| compound | symmetry | system | method | remark | result | measured |
|---|---|---|---|---|---|---|
| LiBiO2 | P4mm | - | vdW-DF2 | - | harmonic average of the effective mass of holes over crystal directions 1.367 m_0 | - |
| HfTiSi2O8 | Pmmm | (010) biaxial strain, ε = -1.5% | GLLB-SC | - | harmonic average of the effective mass of holes over crystal directions 2.333 m_0 | - |
| HfNb2TiO8 | Pm | -1.2% uniaxial strain along [100] | GGA-PBEsol | - | volume 11.5 Å3/atom | - |
| ZrPt | Cmcm | - | GGA-PBEsol | - | theoretical energy gap 0.00 eV | band gap 0 eV (a metal, no gap) |
| Cd4S3Te | Cm | at 4 GPa | GGA-PBEsol | doubtful: it relaxed to a cell whose proportions differ from the given one's by over 8% | volume 24.4 Å3/atom | - |
| SnMgO2 | P4mm | - | RPBE+D3 | - | volume 17.0 Å3/atom | - |
| ScPb2NbO6 | Amm2 | - | HSEsol | - | theoretical minimum direct energy gap 3.812 eV | ScPb2NbO6 (alloy, Pm-3m): band gap 3.2 eV (optical absorption edge) |
| HfTaTi2O8 | P-4m2 | - | GGA-PBE | - | theoretical energy gap 0.00 eV | - |
| Fe3CoPt3Ni5 | Pmm2 | (001) biaxial strain, ε = +3% | PW91 | - | theoretical energy gap 0.00 eV | - |
| ZrWC | P3m1 | - | SevenNet-0 (machine-learned potential) | without LO-TO splitting | highest phonon wavenumber at q = 0 (without LO–TO splitting) 536 cm^-1 | - |
| SrHfTa2O8 | Cm | (001) biaxial strain, ε = -0.75% | GGA-PBEsol | - | CBM effective mass 0.95 m_0 | - |
| defect pyrochlore CsW2O6 | - | (001) biaxial strain, ε = +2% | PW91 | - | theoretical energy gap 0.00 eV | - |
| 1T-TaS2 | P-3m1 | -1% axial strain in the [1-100] direction | PBE+D3(BJ) | without LO-TO splitting | highest phonon wavenumber at q = 0 (without LO–TO splitting) 378 cm^-1 | unstrained TaS2 (2H, P63/mmc): highest zone-centre phonon 404 cm⁻¹ (single crystal, 300 K, Raman spectroscopy) |
| GaAlNSb | Pm | - | GGA-PBE | - | density of states N(E) averaged over approximately E_F ± 0.2 eV 0.230 states/eV per atom | - |
| CoSe | P63/mmc | - | GGA-PBEsol | - | density ρ 8.181 g cm⁻³; mean distance to the closest neighbouring atom 2.418 Å; cell parameter a 3.555 Å; unit-cell parameter c 5.115 Å; mean distance between the cobalt site and the 6 closest atoms 2.418 Å | density 7.65 g/cm³ (NiAs type), a = 3.629, c = 5.301 Å (NiAs type) |
| PbSnSeTe | R3m | under 2 GPa | GGA-PBEsol | - | cell parameter a 4.327 Å; unit-cell parameter c 21.17 Å; density ρ 7.727 g cm⁻³; mean distance to the closest neighbouring atom 3.008 Å; distance from lead to the closest atom in its first coordination shell 3.036 Å; longest Pb–X distance (X = first-shell neighbor) 3.157 Å | - |